Calculated properties

At the PET-MAD-S 1.6 (machine-learned potential) level, 15R-ZnS in R3m (+4.5% biaxial strain in the (0001) plane) shows a volume of 20.9 A^3/atom. Measurements on unstrained ZnS (15-layer polytype, R3m) find a volume of 19.85 Å³/atom (diffraction).